LDA (VWN) predicts that K6Hg3O [C2/m] (at 3 GPa) has a D(E) averaged from about 0.2 eV below to about 0.2 eV above EF of 0.501 states/eV per atom. hybrid DFT (HSE06) predicts that CrAu4 [#87] (remark: not the ground state) has a D(E) averaged from about 0.2 eV below to about 0.2 eV above EF of 0.294 states/eV per atom, a spin polarization around the Fermi energy of 9.42 % and a maximum local spin moment of 4.133 Bohr magnetons. When CrAu4 (I4/m) is measured, the ordered moment is 3.2 μB (Au4X structure, for Cr, literature magnetic measurement). hybrid DFT (HSE06) gives Sn2Se3 [#166] a D(E) averaged from about 0.2 eV below to about 0.2 eV above EF of 0.327 states/eV per atom. optPBE-vdW gives InB3P2Sb2 [#35] a D(E) averaged from about 0.2 eV below to about 0.2 eV above EF of 0.452 states/eV per atom. DFT (r2SCAN) gives Ca2CuB [#160] a D(E) averaged from about 0.2 eV below to about 0.2 eV above EF of 0.636 states/eV per atom, a Drude plasma energy ħω_p averaged over directions of 3.633 eV, an in-plane Drude plasma frequency of 4.165 eV, a bare c-axis plasma frequency ωp,c of 2.216 eV, a ρ0λ averaged over transport directions of 19.56 10⁻¹⁶ Ω m² and a ρλ perpendicular to the c-axis of 15.92 10⁻¹⁶ Ω m². DFT (r2SCAN) predicts that Au2In2Sb [#164] (under uniaxial strain of -4.5% in the [11-20] direction, other dimensions fixed) has a D(E) averaged from about 0.2 eV below to about 0.2 eV above EF of 0.349 states/eV per atom. DFT-LDA predicts that PtSi4C4Sn [#156] ((11-20) in-plane biaxial strain of +0.5%) has a D(E) averaged from about 0.2 eV below to about 0.2 eV above EF of 0.150 states/eV per atom. DFT (PBEsol) gives LaYPtRh [#38] a D(E) averaged from about 0.2 eV below to about 0.2 eV above EF of 0.519 states/eV per atom, a mean carrier speed at the Fermi energy of 4.975 10⁵ m/s, a Hill shear modulus of 29.95 GPa, a Young's modulus E in the Hill approximation of 81.66 GPa, a Drude plasma energy ħω_p averaged over directions of 4.240 eV and a ρ0λ averaged over transport directions of 15.50 10⁻¹⁶ Ω m². r2SCAN-L gives WRu [Cmmm] a D(E) averaged from about 0.2 eV below to about 0.2 eV above EF of 0.484 states/eV per atom and a mean carrier speed at the Fermi energy of 4.558 10⁵ m/s. PBEsol+SOC predicts that Ti2InSb3 [#115] has a D(E) averaged from about 0.2 eV below to about 0.2 eV above EF of 0.572 states/eV per atom. DFT (PBEsol) gives TaPt [#51] (under uniaxial strain of +2% in the [001] direction, other dimensions fixed) a D(E) averaged from about 0.2 eV below to about 0.2 eV above EF of 0.837 states/eV per atom, a mean carrier speed at the Fermi energy of 3.809 10⁵ m/s, an E_strain of 8.598 meV per atom and a σ (uniaxial, tension positive) of 8.351 GPa. r2SCAN+SOC gives InGa4As2Sb3 [#160] (-1.5% [0001] uniaxial strain) a D(E) averaged from about 0.2 eV below to about 0.2 eV above EF of 0.018 states/eV per atom. DFT (PBEsol) predicts that ZrCu2In [Fm-3m] has a D(E) averaged from about 0.2 eV below to about 0.2 eV above EF of 0.332 states/eV per atom and a mean carrier speed at the Fermi energy of 6.892 10⁵ m/s. LAK predicts that AuCu [#187] has a D(E) averaged from about 0.2 eV below to about 0.2 eV above EF of 0.290 states/eV per atom and a mean carrier speed at the Fermi energy of 11.96 10⁵ m/s. DFT (PBEsol) gives Tl2BaPtO4 [#119] a D(E) averaged from about 0.2 eV below to about 0.2 eV above EF of 1.183 states/eV per atom. hybrid DFT (HSE06) predicts that TaZr2Mn [#71] has a D(E) averaged from about 0.2 eV below to about 0.2 eV above EF of 0.681 states/eV per atom, a mean carrier speed at the Fermi energy of 3.808 10⁵ m/s, a Hill shear modulus of 65.20 GPa, a Young's modulus E in the Hill approximation of 169.5 GPa, a Poisson's ratio (Voigt–Reuss–Hill average) of 0.300 and a speed of sound (longitudinal, polycrystalline) of 4.895 km/s. HSE12s predicts that BaCaAgAu2 [#119] has a D(E) averaged from about 0.2 eV below to about 0.2 eV above EF of 0.379 states/eV per atom. MS-PBEl predicts that NbRu2Pt [#123] (strained +3.38% in shear between [100] and [001]) has a D(E) averaged from about 0.2 eV below to about 0.2 eV above EF of 0.681 states/eV per atom, a mean carrier speed at the Fermi energy of 4.833 10⁵ m/s, an E_strain of 12.15 meV per atom and a shear component of the stress tensor of 7.900 GPa. DFT (r2SCAN) gives Zr2MgIn [Pmmm] a D(E) averaged from about 0.2 eV below to about 0.2 eV above EF of 0.734 states/eV per atom, a mean carrier speed at the Fermi energy of 3.491 10⁵ m/s, a Drude plasma energy ħω_p averaged over directions of 3.786 eV and a ρ0λ averaged over transport directions of 15.35 10⁻¹⁶ Ω m². DFT (r2SCAN) gives V4Fe [I4/m] (at 6 GPa) a D(E) averaged from about 0.2 eV below to about 0.2 eV above EF of 0.761 states/eV per atom. r2SCAN+D3(BJ) predicts that AgCu2SbTe4 [#121] ((110) biaxial strain, ε∥ = +1.5%, ε⊥ = 0) has a D(E) averaged from about 0.2 eV below to about 0.2 eV above EF of 0.180 states/eV per atom, an E_strain of 4.738 meV per atom and an avg. in-plane stress (+ = tension) of 1.695 GPa. mBEEF gives TaTiCN [#31] a D(E) averaged from about 0.2 eV below to about 0.2 eV above EF of 0.258 states/eV per atom. r2SCAN+rVV10 predicts that TaMn4Pt [#216] (remark: doubtful: the average over energy may be far from the value at the Fermi level itself, and can even change the other way) has a D(E) averaged from about 0.2 eV below to about 0.2 eV above EF of 1.199 states/eV per atom. DFT-LDA gives ZrPt2S2Se4 [P3m1] (+1.5% shear strain between [11-20] and [1-100]) a D(E) averaged from about 0.2 eV below to about 0.2 eV above EF of 0.134 states/eV per atom. rev-vdW-DF2+SOC gives ScPtCoIn [#216] a D(E) averaged from about 0.2 eV below to about 0.2 eV above EF of 0.356 states/eV per atom, a maximum local spin moment of 1.117 Bohr magnetons and a highest atom-resolved orbital moment mL in absolute value of 0.050 Bohr magnetons. hybrid DFT (HSE06) predicts that TaPt3 [#221] has a D(E) averaged from about 0.2 eV below to about 0.2 eV above EF of 0.972 states/eV per atom and a mean carrier speed at the Fermi energy of 3.160 10⁵ m/s. r2SCAN+SOC gives InHgBi2P2 [#6] a D(E) averaged from about 0.2 eV below to about 0.2 eV above EF of 0.418 states/eV per atom. DFT (r2SCAN) gives Mo6RuAl [#200] (remark: doubtful: the average over energy may be far from the value at the Fermi level itself, and can even change the other way) a D(E) averaged from about 0.2 eV below to about 0.2 eV above EF of 1.209 states/eV per atom. DFT-LDA gives LaAgNiZn [#160] a D(E) averaged from about 0.2 eV below to about 0.2 eV above EF of 0.628 states/eV per atom and a mean carrier speed at the Fermi energy of 4.160 10⁵ m/s. r2SCAN+rVV10 gives Ni3Sn [I4/mmm] a D(E) averaged from about 0.2 eV below to about 0.2 eV above EF of 0.604 states/eV per atom, a mean carrier speed at the Fermi energy of 4.172 10⁵ m/s, a Drude plasma energy ħω_p averaged over directions of 5.192 eV, an in-plane Drude plasma frequency of 4.413 eV, a bare c-axis plasma frequency ωp,c of 6.476 eV and a ρ0λ averaged over transport directions of 9.307 10⁻¹⁶ Ω m². r2SCAN+rVV10 gives MgCaScIn [#216] a D(E) averaged from about 0.2 eV below to about 0.2 eV above EF of 0.578 states/eV per atom and a mean carrier speed at the Fermi energy of 3.396 10⁵ m/s. optB86b-vdW gives Nb3W5 [#229] a D(E) averaged from about 0.2 eV below to about 0.2 eV above EF of 0.452 states/eV per atom.